- tetragonal Ti$_{4}$FeRh in P4/mmm, No. 123: r²SCAN unit-cell edge length a 3.017 angstrom, lattice parameter c 9.671 angstrom, density ρ 6.608 g/cc, average nearest-neighbour interatomic distance 2.619 angstrom, shortest Rh–X distance (X in the first shell) 2.662 angstrom, first-shell Rh bond distance (max.) 2.662 angstrom
- TiPt2S6 in R-3, at 6 GPa: HSE06+D3 unit-cell edge length a 5.914 angstrom, lattice parameter c 15.11 angstrom, density ρ 6.861 g/cc, average nearest-neighbour interatomic distance 2.364 angstrom, shortest S–X distance (X in the first shell) 2.361 angstrom, first-shell S bond distance (max.) 2.393 angstrom
- monoclinic Mo$_{5}$Pt$_{3}$Ni$_{2}$ in Cm, No. 8, at 10 GPa: r²SCAN unit-cell edge length a 10.11 angstrom, b-axis lattice constant 2.662 angstrom, lattice parameter c 10.37 angstrom, density ρ 14.10 g/cc, average nearest-neighbour interatomic distance 2.605 angstrom, average nearest-neighbor distance at the 12-coordinate Pt site 2.710 angstrom
- monoclinic TlInCl$_{6}$ in C2, No. 5: HSE06+D3 unit-cell edge length a 6.555 angstrom, b-axis lattice constant 11.35 angstrom, lattice parameter c 6.548 angstrom, density ρ 3.839 g/cc, average nearest-neighbour interatomic distance 2.540 angstrom, lattice parameter β (conventional cell) 109.1 deg
- hexagonal Hf$_{2}$GaN in P6$_{3}$/mmc, No. 194: r²SCAN unit-cell edge length a 3.205 angstrom, lattice parameter c 13.82 angstrom, density ρ 11.90 g/cc, average nearest-neighbour interatomic distance 2.398 angstrom
- Pb3SSe2 in P-3m1, +0.75% biaxial strain in the (0001) plane: r²SCAN unit-cell edge length a 4.353 angstrom, lattice parameter c 10.50 angstrom, density ρ 7.822 g/cc, average nearest-neighbour interatomic distance 3.050 angstrom, shortest S–X distance (X in the first shell) 3.013 angstrom, first-shell S bond distance (max.) 3.013 angstrom
- 4H-Ge in P6$_{3}$/mmc, No. 194: r²SCAN unit-cell edge length a 4.000 angstrom, lattice parameter c 13.13 angstrom, density ρ 5.302 g/cc, average nearest-neighbour interatomic distance 2.450 angstrom, shortest Ge–X distance (X in the first shell) 2.448 angstrom, first-shell Ge bond distance (max.) 2.472 angstrom [experiment: a = 3.99, c = 13.107 Å (4-layer polytype, powder X-ray diffraction refinement); Ge (phase not stated): density = 5.33 g/cm³ (77 K)]
- monoclinic BaSr$_{2}$MgTe$_{4}$ in P2/m, No. 10, P2/m ordered phase, 46% dissimilar pairs: HSE unit-cell edge length a 8.126 angstrom, b-axis lattice constant 4.674 angstrom, lattice parameter c 8.131 angstrom, density ρ 4.834 g/cc, average nearest-neighbour interatomic distance 3.244 angstrom
- cubic InTe in Fm-3m, No. 225: GGA-PBEsol unit-cell edge length a 6.140 angstrom, density ρ 6.955 g/cc, average nearest-neighbour interatomic distance 3.070 angstrom [experiment: a = 6.177 Å (298 K); InTe (tetragonal, I4/mcm): density = 6.29 g/cm³]
- BAlN2 in Pca21: r²SCAN unit-cell edge length a 4.810 angstrom, b-axis lattice constant 5.879 angstrom, lattice parameter c 4.444 angstrom, density ρ 3.479 g/cc, average nearest-neighbour interatomic distance 1.666 angstrom, shortest B–X distance (X in the first shell) 1.596 angstrom
- monoclinic In$_{2}$Ga$_{4}$Te$_{5}$Se in Cm, No. 8, (010) in-plane biaxial strain of +3%: HSE06+D3 unit-cell edge length a 18.40 angstrom, b-axis lattice constant 4.077 angstrom, lattice parameter c 10.99 angstrom, density ρ 5.090 g/cc, average nearest-neighbour interatomic distance 2.622 angstrom, shortest Se–X distance (X in the first shell) 2.462 angstrom
- Cs6TeSO8F2 in F-43m, -1.5% biaxial strain in the (111) plane: HSE unit-cell edge length a 12.14 angstrom, density ρ 4.173 g/cc, average nearest-neighbour interatomic distance 2.246 angstrom, shortest S–X distance (X in the first shell) 1.477 angstrom, first-shell S bond distance (max.) 1.477 angstrom, ε$_{⊥}$ (normal to the (111) plane) 1.192 %
- rhombohedral Se in R-3m, No. 166, at 2 GPa: r²SCAN+D3(BJ) unit-cell edge length a 3.347 angstrom, lattice parameter c 15.10 angstrom, density ρ 5.371 g/cc, average nearest-neighbour interatomic distance 2.152 angstrom, shortest Se–X distance (X in the first shell) 2.152 angstrom, first-shell Se bond distance (max.) 2.152 angstrom [experiment: Se (hexagonal, P3121) at ambient pressure: density = 4.8 g/cm³ (300 K)]
- tetragonal Nb$_{3}$Cu in P4/nmm, No. 129: r²SCAN unit-cell edge length a 3.284 angstrom, lattice parameter c 12.28 angstrom, density ρ 8.581 g/cc, average nearest-neighbour interatomic distance 2.735 angstrom
- SnPt3S3Se5 in Pm, +2% biaxial strain in the (001) plane: r²SCAN+D3(BJ) unit-cell edge length a 6.492 angstrom, b-axis lattice constant 3.755 angstrom, lattice parameter c 10.69 angstrom, density ρ 7.618 g/cc, average nearest-neighbour interatomic distance 2.476 angstrom, shortest Pt–X distance (X in the first shell) 2.415 angstrom
- triclinic Cd$_{2}$Sn$_{2}$HgTe$_{5}$ in P-1, No. 2: GGA-PBEsol unit-cell edge length a 6.098 angstrom, b-axis lattice constant 7.457 angstrom, lattice parameter c 7.481 angstrom, density ρ 7.605 g/cc, average nearest-neighbour interatomic distance 3.005 angstrom
- MgFePd6 in P4/mmm, -2% biaxial strain in the (001) plane: GGA-PBEsol unit-cell edge length a 3.788 angstrom, lattice parameter c 7.918 angstrom, density ρ 10.50 g/cc, average nearest-neighbour interatomic distance 2.679 angstrom, shortest Pd–X distance (X in the first shell) 2.679 angstrom, first-shell Pd bond distance (max.) 2.787 angstrom
- orthorhombic Y$_{4}$BiSb$_{3}$ in Cmmm, No. 65, at 1 GPa: r²SCAN unit-cell edge length a 8.782 angstrom, b-axis lattice constant 12.41 angstrom, lattice parameter c 4.385 angstrom, density ρ 6.461 g/cc, average nearest-neighbour interatomic distance 3.093 angstrom, shortest Sb–X distance (X in the first shell) 3.083 angstrom
- monoclinic ScRhCoSi$_{2}$ in C2, No. 5: r²SCAN unit-cell edge length a 5.480 angstrom, b-axis lattice constant 16.39 angstrom, lattice parameter c 5.550 angstrom, density ρ 6.043 g/cc, average nearest-neighbour interatomic distance 2.393 angstrom, lattice parameter β (conventional cell) 119.6 deg
- monoclinic Ag$_{4}$CuNiSn$_{2}$ in Pm, No. 6: r²SCAN unit-cell edge length a 5.235 angstrom, b-axis lattice constant 4.525 angstrom, lattice parameter c 5.783 angstrom, density ρ 9.610 g/cc, average nearest-neighbour interatomic distance 2.692 angstrom, lattice parameter β (conventional cell) 93.77 deg
- trigonal Sn$_{3}$Ge$_{2}$Si$_{7}$ in P3m1, No. 156, (11-20) in-plane biaxial strain of -2%: r²SCAN unit-cell edge length a 4.028 angstrom, lattice parameter c 19.60 angstrom, density ρ 4.146 g/cc, average nearest-neighbour interatomic distance 2.400 angstrom, shortest Si–X distance (X in the first shell) 2.311 angstrom, first-shell Si bond distance (max.) 2.565 angstrom
- orthorhombic CuCo$_{5}$ in Cmmm, No. 65, (100) in-plane biaxial strain of +0.75%: r²SCAN unit-cell edge length a 3.578 angstrom, b-axis lattice constant 10.13 angstrom, lattice parameter c 3.643 angstrom, density ρ 9.006 g/cc, average nearest-neighbour interatomic distance 2.444 angstrom, shortest Co–X distance (X in the first shell) 2.411 angstrom
- tetragonal Nb$_{2}$Se in P4/nmm, No. 129, (001) in-plane biaxial strain of -2%: r²SCAN+D3(BJ) unit-cell edge length a 3.314 angstrom, lattice parameter c 10.01 angstrom, density ρ 8.001 g/cc, average nearest-neighbour interatomic distance 2.688 angstrom, shortest Nb–X distance (X in the first shell) 2.632 angstrom, first-shell Nb bond distance (max.) 3.314 angstrom
- tetragonal ZrSnSi$_{2}$O$_{8}$ in I-4, No. 82, (001) in-plane biaxial strain of +1.5%: r²SCAN unit-cell edge length a 4.775 angstrom, lattice parameter c 10.49 angstrom, density ρ 5.473 g/cc, average nearest-neighbour interatomic distance 1.743 angstrom, shortest Si–X distance (X in the first shell) 1.659 angstrom, first-shell Si bond distance (max.) 1.666 angstrom